Calculated properties

Q: What does DFT (r2SCAN) give for La3Ni2Ge2 (Pbcm) (no spin)?
A: The V/N is 22.0 Å^3/atom.

Q: What does DFT (r2SCAN) give for the (112) face of NaYZn2F8 (sodium yttrium zinc fluoride) (I422, tetragonal)?
A: The ionization potential is 8.16 eV.

Task: estimate the DFT (PBEsol) result for MnB2 (P6/mmm).
Answer: E_f -0.32 eV per atom
In the lab, MnB2 (P6/mmm) shows a formation enthalpy of -94.14 kJ/mol, or -0.3252 eV/atom (298 K).

Task: estimate the r²SCAN+rVV10 result for Ag2GeO3 (P212121).
Answer: K_0 94 GPa

Q: What does hybrid DFT (HSE06) give for polar corundum FeGaO3?
A: The magnetic moment is 0.00 μ_B/atom.
Experiment gives FeGaO3 (orthorhombic Pc2_1n, Pna21) a saturation moment per atom of 0.09 μB (ceramic, 5 K, vibrating sample magnetometry).

Q: What does DFT (r2SCAN) give for NaScTe2 (sodium scandium telluride) (R-3m, rhombohedral)?
A: The magnetic moment is 0.00 μ_B/atom.

Task: estimate the DFT (r2SCAN) result for D024 ZrPd3 (P63/mmc, hexagonal).
Answer: mass per unit volume 10.64 g/cm^3, ΔE vs. competing phases -140 meV atom⁻¹, cohesive energy (E_coh) 5.34 eV per atom and electronic density of states at the Fermi level N(E_F) 0.19 per eV per atom

Task: estimate the DFT (r2SCAN) result for ordered CdTe0.2Se0.8 (I-4m2, tetragonal).
Answer: K_0 49 GPa

Q: What does r²SCAN+rVV10 give for Ag2GeS3 (Cmc21, orthorhombic)?
A: The magnetic moment is 0.00 μ_B/atom.

Task: estimate the DFT (r2SCAN) result for BaSr2MgSi2O8 (P-3m1, trigonal).
Answer: V/N 13.1 Å^3/atom

Task: estimate the hybrid DFT (HSE06) result for CdInSbTe (Pmn21, orthorhombic).
Answer: computed band gap E_g 0.86 eV

Q: What does DFT (r2SCAN) give for Dy3Ni2Ge3 (Cmcm) (remark: 4f moments left out)?
A: The magnetic moment is 0.00 μ_B/atom.

Task: estimate the hybrid DFT (HSE06) result for marcasite-type RuP2.
Answer: computed smallest direct band-gap energy E_g,dir 1.78 eV and computed band gap in the presence of spin-orbit coupling 1.06 eV
As measured, it has a band gap of 1.0 eV (powder, 300 K, handbook value).

Task: estimate the DFT (r2SCAN) result for the (110) face of cubic Laves phase Au2Bi.
Answer: surface energy per unit area 0.70 J m-2

Q: What does G₀W₀@r²SCAN give for CoGa2O4 (cobalt gallium oxide) (Fd-3m, cubic) (start: r²SCAN)?
A: The r2SCAN+G0W0 band gap is 3.06 eV, the minimum spin-conserving direct band gap (r2SCAN+G0W0) is 3.27 eV, the exchange splitting of the conduction band minimum from G0W0 on top of r2SCAN is 0.00 eV and the energy separation between the spin-up and spin-down valence band maxima in single-shot GW starting from r2SCAN is 0.00 eV.
Experimentally, it has a band gap of 3.55 eV (spinel).

Q: What does DFT (r2SCAN) give for Y2Hf2N3 (yttrium hafnium nitride) (C2/m, monoclinic)?
A: The E_f is -1.67 eV per atom.

Q: What does DFT (r2SCAN) give for the (10-11) face of La-Rh-Hg compound LaRhHg (P-62m, hexagonal)?
A: The surface energy per unit area is 0.93 J m-2.

Task: estimate the r²SCAN+U result for La3AlO6 (Cmc21).
Answer: V/N 15.6 Å^3/atom

Task: estimate the hybrid DFT (HSE06) result for AlPSe2S2 (C2, monoclinic).
Answer: V/N 34.0 Å^3/atom

Q: What does DFT (r2SCAN) give for Li2SnGeS4 (I-42m, tetragonal)?
A: The magnetic moment is 0.00 μ_B/atom.

Task: estimate the r²SCAN+U result for Zn2VO4 (zinc vanadium oxide) (Imma, orthorhombic).
Answer: maximum local moment m_max 0.80 μ_B, μ_0M 0.00 T and energy change from FM to the most stable non-FM ordering -7 meV per magnetic atom

Q: What does r²SCAN+rVV10 give for SrHgSn (P63mc)?
A: The V/N is 28.6 Å^3/atom.

Q: What does DFT (r2SCAN) give for the (010) surface of TiIrO4 (Cmmm)?
A: The surface energy per unit area is 0.97 J m-2.

Task: estimate the the RPA on the bulk modulus (on r²SCAN's orbitals) result for AlN (aluminum nitride).
Answer: RPA bulk modulus 206 GPa
In the lab, AlN (P63mc) shows a bulk modulus of 208 GPa (wurtzite, powder, high-pressure XRD).